According to DFT (PBEsol), hexagonal Co3N (+1.5% uniaxial strain along [0001]) has a lowest optical phonon at the zone centre (negative if imaginary) of 141.6 cm⁻¹.
At the HSE06 hybrid DFT level, YNi2Ga2C [P4/mmm] shows a lowest optical phonon at the zone centre (negative if imaginary) of 103.4 cm⁻¹.
At the r2SCAN50 level, CaIrO3-type GeMgO3 (+2.25% uniaxial strain along [010], other dimensions held) shows a calculated band gap of 8.14 eV. When unstrained GeMgO3 (Pbca) is measured, the optical gap is 5.68 eV (polycrystal, 295 K, diffuse reflectance).
According to vdW-DF3-opt2, Pb4CGe3 [P-4m2] has a volume of 28.4 Å³ per atom.
At the rMGGAC level, OSiSr3 [Imma, No. 74] shows a hole mass (harmonic mean over directions) of 0.197 m_e.
According to DFT (PBEsol), AlNiPtZn [I-4m2, No. 119] has a volume of 12.9 Å³ per atom.
At the HISS+SOC level, Li3Te [Pm-3m, No. 221] (on the lattice of Ag3Te) shows a calculated band gap of 0.00 eV.
According to r2SCAN+rVV10, C8Lu [P6/mmm, No. 191] has a volume of 9.9 Å³ per atom.
At the PET-OMat-S (machine-learned potential) level, GaInN6Sc4 [C2/m, No. 12] shows a bulk modulus of 187 GPa.
At the BEEF-vdW level, CaCu2SiSe4 [I-42m] shows a formation energy of -0.69 eV per atom.
At the r2SCAN meta-GGA level, TaTiW [Imma, No. 74] (on the lattice of ZrTiW) shows an electron-phonon coupling constant λ of 0.489 and an electrons' mean free path at 300 K of 2.827 nm.
According to rVV10, ordered Mg0.5Zn0.5PbBr4 [C2/m, No. 12] (-3% uniaxial strain along [010]) has a lowest optical phonon at the zone centre (negative if imaginary) of 27.13 cm⁻¹.